Simulation summary

r2SCAN+U run on MnSO4 (I-4) finished: cell volume per atom = 17.4 A^3/atom [lab value: MnSO4 (Cmcm): volume = 12.09 Å³/atom (diffraction)]
r²SCAN run on Na4Al3Ti3O12Cl (P63) finished: E_form = -2.92 eV atom⁻¹
r2SCAN+U run on CrVO3 (P-1) finished: volumetric mass density = 4.92 g/cc, energy above the lowest-energy combination of other phases = 37 meV/atom
r2SCAN+rVV10 run on CaFeGe (P4/nmm) finished: maximum on-site magnetic moment = 2.85 μB, Js = 0.00 T, unsigned degree of spin polarisation at EF = 0.0 %, energy advantage of parallel spin alignment over the best alternative arrangement = -163 meV per magnetic atom
r²SCAN run on LiAgI2 (P4/mmm) finished: net magnetization = 0.00 μB/atom
r²SCAN run on KAg6F3 (R-3m), NM calculation finished: calculated band gap = 0.00 eV
r²SCAN run on AgNbF6 (R-3) finished: net magnetization = 0.00 μB/atom
PBE run on Rb3Mn2As2F (I4/mmm) finished: net magnetization = 0.00 μB/atom
PBE run on Ti2TaB6 (P6/mmm) finished: shear modulus = 244.9 GPa, elastic modulus (E) = 565 GPa
PBEsol run on EuVO4 (I41/amd) finished: f-electron excitation energy to the unoccupied bands in the Hubbard-I approximation = 7.9 eV
PBE run on CeMg4N4 (I4/m) finished: volumetric mass density = 4.17 g/cc, E_coh per atom = 4.29 eV atom⁻¹
r²SCAN run on Cs2Te (P-62m) finished: cell volume per atom = 53.4 A^3/atom
r2SCAN+U run on Rb6Mn7F20 (C2/m) finished: cell volume per atom = 16.0 A^3/atom
r2SCAN+U run on K2ZnMn2O7 (P-421m) finished: calculated band gap = 1.88 eV
r2SCAN+rVV10 run on HoOCl (R-3m) finished: cell volume per atom = 18.7 A^3/atom [lab value: HoOCl (P4/nmm): volume = 16.68 Å³/atom (diffraction)]
HSE06+D3 run on WO2I2 (C2/c) finished: E_form = -1.17 eV atom⁻¹